First-principles data

Crystal & Space group & Case & measured & Functional & Remark & Result \\
\hline
Ti$_2$TaAlC$_2$ & P6$_3$/mmc, #194 & Mg incorporated on the Ti sublattice, 8.33% Mg & - & DFT (PBE) & - & density of states N(E) averaged over approximately E$_F$ ± 0.4 eV 0.337 states/eV per atom \\
GeSi5N8 & Pm & neutral N vacancy (site 1 of 8), 28-atom cell & - & DFT (PBEsol) & - & cell spin magnetic moment 0.957 μ_B; largest local spin magnetic moment μ$_{spin}$ 0.197 μ_B \\
epsilon-Cu$_3$Sn & Pmmn, #59 & - & - & DFT-LDA & - & density of states N(E) averaged over approximately E$_F$ ± 0.2 eV 0.265 states/eV per atom \\
4H-tin disulfide & P6$_3$mc, #186 & - & SnS2 (P-3m1): formation enthalpy -167 kJ/mol, or -0.577 eV/atom (298 K) & r2SCAN+D3(BJ) & doubtful: it includes the strain energy of another functional's geometry & formation energy from the elements -0.60 eV/atom \\
BaSrTi$_2$O$_6$ (BST50) & Fm$\bar{3}$m, #225 & - & - & DFT (PBE) & doubtful: the cell and its end members may not have kept one structure & ΔE$_{mix}$ vs. I4/mcm SrTiO$_3$ and I4/mcm BaTiO$_3$ 6.651 meV/atom \\
SrCu$_2$As$_2$ & I4/mmm, #139 & (101) face, 3.9 Å film & bulk SrCu2As2 (I4/mmm): band gap 0 eV (metallic, no gap) & RPBE & - & calculated band gap E$_g$ 0.00 eV \\
Janus SnSSe & P3m1 & sheet, 3 layers & SnSSe (alloy, P-3m1): band gap 1.59 eV (nanostructure, diffuse reflectance) & PBE+rVV10L & - & calculated band gap E$_g$ 0.64 eV \\
MoSBr & F$\bar{4}$3m, #216 & (001) face, 10.1 Å film & - & DFT (PBE) & - & mean nearest-neighbour (NN) spacing 2.474 angstrom; slab thickness between the outermost nuclei 7.885 angstrom; separation of the closest pair of atoms 2.311 angstrom \\
wurtzite ZnSe & P63mc & (10-10) surface, 13.8 Å film & ZnSe (F-43m): electron affinity 4.09 eV (approximate value) & r2SCAN meta-GGA & - & E$_{vac}$ − E$_{CBM}$ 3.77 eV \\
CdAs$_2$O$_6$ (cadmium metaarsenate) & P$\bar{3}$1m, #162 & (11$\bar{2}$0) face, 4.9 Å film & - & DFT (PBEsol) & - & mean nearest-neighbour (NN) spacing 1.806 angstrom; slab thickness between the outermost nuclei 4.283 angstrom; separation of the closest pair of atoms 1.691 angstrom \\
InAlO3 & C2/m & - & - & DFT-LDA & - & conduction-band effective mass 0.28 m0 \\
half-Heusler ZrCoSb & F$\bar{4}$3m, #216 & - & a = 6.074 Å (300 K, powder XRD) & DFT (PBEsol) & - & lattice parameter a 6.024 angstrom \\